LuBaTe$_{2}$F (P4/mmm) / DFT-r2SCAN / incompressibility: 51 GPa
AuHfSi$_{2}$ (P4/nmm) / MS2 / theoretical bandgap: 0.00 eV
MnNbTa (Imma) / DFT-r2SCAN (remark: doubtful: it includes the strain energy of another functional's geometry) / formation energy: 0.09 eV per atom
ordered SnZnSe$_{0.5}$Te$_{1.5}$ (P3m1) / PBEsol+U / theoretical bandgap: 0.45 eV
NiPt$_{4}$CrP (P4/mmm) / r2SCAN+rVV10 / net spin moment: 0.47 μB per atom
Bi8CoRh2Zn (I4/mmm, No. 139) / PET-OMat-S (machine-learned potential) / mean atomic volume: 26.0 Å3/atom
Sr2CdSeO6 (Fm-3m), on the lattice of Ba2CdSeO6 / DFT-r2SCAN / shear modulus (VRH average): 43.01 GPa / VRH Young's modulus: 112.8 GPa / elastic stiffness constant C$_{11}$: 182.5 GPa / elastic stiffness constant C$_{12}$: 58.61 GPa / elastic stiffness constant C$_{44}$: 33.57 GPa
GaAuMg$_{2}$Se$_{4}$ (I-42m) / DFT-r2SCAN / a-axis lattice constant: 5.959 Å / unit cell dimension c: 11.39 Å / volumetric mass density: 5.182 g/cm³ / ⟨d$_{NN}$⟩: 2.481 Å
ordered Mg$_{0.75}$Zn$_{0.25}$S$_{0.75}$Te$_{0.25}$ (Pm) / DFT-r2SCAN / optical absorption threshold at 10 per micron: 3.909 eV / reflectance R at λ = 589 nm: 15.84 % / real part of the complex refractive index at 589 nm: 2.322 / Im(ñ) at 589 nm: 0.000 / real part of the complex refractive index at 193 nm: 2.523 / Im(ñ) at 193 nm: 1.733
MoSnS$_{2}$Se$_{2}$ (Pm), under 8 GPa / r2SCAN+rVV10 / mean atomic volume: 19.5 Å3/atom
SnSrP$_{2}$O$_{8}$ (C2/m) / DFT-PBEsol / mean atomic volume: 13.3 Å3/atom [experiment: SnSrP2O8 (C2/c): volume = 13.23 Å³/atom (293 K, diffraction)]
Zn$_{11}$Mn$_{3}$ (Immm), (001) plane strained biaxially by -3% / optPBE-vdW / D(E) averaged from about 0.4 eV below to about 0.4 eV above E$_{F}$: 0.522 states/eV per atom / spin polarization near E$_{F}$: -25.40 % / maximum local spin moment: 3.018 μ_B
Mo$_{7}$Cu (P4/mmm) / MS0 / D(E) averaged from about 0.2 eV below to about 0.2 eV above E$_{F}$: 0.845 states/eV per atom
HfZrTi2As2 (Cmcm) / MACE-MPA-0 (machine-learned potential) / formation energy: -0.94 eV per atom
SnZnCl$_{6}$ (R-3), (0001) plane strained biaxially by -1.5% / DFT-HSE06 / theoretical bandgap: 3.23 eV
Al$_{2}$MgCo$_{4}$Mn (Pmmm) / r2SCAN+rVV10 (remark: doubtful) / D(E) averaged from about 0.2 eV below to about 0.2 eV above E$_{F}$: 0.412 states/eV per atom / spin polarization near E$_{F}$: 43.42 % / maximum local spin moment: 3.161 μ_B
TiAl$_{2}$MnO$_{6}$ (R3), (0001) plane strained biaxially by +0.5% / LC-ωPBE (remark: not the ground state) / theoretical bandgap: 8.84 eV
NbW (I41/amd) / DFT-r2SCAN / D(E) averaged from about 0.4 eV below to about 0.4 eV above E$_{F}$: 0.703 states/eV per atom
Ta2O5 (Cmmm), +1.8% shear strain between [001] and [100] / DFT-HSE06 / theoretical smallest valence-to-conduction band gap at the same k-point: 4.265 eV / strain-induced change in total energy: 0.956 meV per atom / shearing stress: 1.227 GPa [experiment: unstrained Ta2O5 (Amm2): band gap = 4.0 eV (powder, diffuse reflectance)]
SrMoFeP2 (I-4m2), spins parallel / HISS / theoretical bandgap: 0.00 eV
CaZn3O4 (P1), P1 order with 42% unlike pairs / vdW-DF / mean atomic volume: 14.1 Å3/atom
Mo$_{2}$WSe$_{6}$ (P-6m2), (0001) plane strained biaxially by +1.5% / HSE06+D3 / a-axis lattice constant: 3.313 Å / unit cell dimension c: 20.15 Å / volumetric mass density: 7.367 g/cm³ / ⟨d$_{NN}$⟩: 2.519 Å / d$_{min}$(W–first shell): 2.524 Å / d$_{max}$ from W to its first coordination shell: 2.524 Å
SnIn$_{2}$FeO$_{6}$ (R-3), FM state / DFT-PBEsol / formation energy: -1.41 eV per atom
SrOsFeS6 (P-31m) / PBEsol+DMFT (remark: doubtful: the cells may differ in a second way, such as a distortion that only some of them made, so their differences needn't come from the stated change) / maximum dynamically screened moment of a d shell in the paramagnetic state: 0.605 μ_B / largest instantaneous d-shell moment m$_{inst}$: 1.790 μ_B
VLaSe$_{4}$ (I4$_{1}$/a) / PET-OMAD-S (machine-learned potential) / incompressibility: 46 GPa
BaZn2Bi2 (I4/mmm), +1% uniaxial strain along [110] / MACE-MPA-0 (machine-learned potential) / strain-induced change in total energy: 0.169 meV per atom / uniaxial stress (tension positive): 0.181 GPa
In$_{8}$Se$_{3}$ (R-3m) / DFT-HSE06 / theoretical bandgap: 0.00 eV
NiBaF$_{6}$ (R-3m), (0001) plane strained biaxially by +4.5% / DFT-PBEsol (remark: doubtful) / hole eff. mass (directional harmonic avg.): 6.437 m0
rock-salt HfC (Fm-3m) / DFT-r2SCAN / incompressibility: 253 GPa [experiment: bulk modulus = 242 GPa (B1 NaCl, 298 K)]
SnAg$_{4}$ (R-3m) / DFT-PBEsol / mean atomic volume: 18.4 Å3/atom
Ni$_{2}$Cu$_{3}$Mo$_{5}$ (Cm), under 10 GPa / DFT-r2SCAN / a-axis lattice constant: 10.23 Å / unit-cell edge length b: 2.543 Å / unit cell dimension c: 9.939 Å / volumetric mass density: 10.15 g/cm³ / ⟨d$_{NN}$⟩: 2.496 Å / ⟨d$_{NN}$⟩ (Cu site, 12-fold coordination): 2.617 Å
ordered In$_{0.5}$Ga$_{0.5}$Sb (P4/mmm), +3% [110] uniaxial strain, lateral dimensions fixed / DFT-r2SCAN / D(E) averaged from about 0.2 eV below to about 0.2 eV above E$_{F}$: 0.576 states/eV per atom / mean Fermi velocity ⟨v$_{F}$⟩: 8.520 10⁵ m/s / strain-induced change in total energy: 7.873 meV per atom / uniaxial stress (tension positive): 2.820 GPa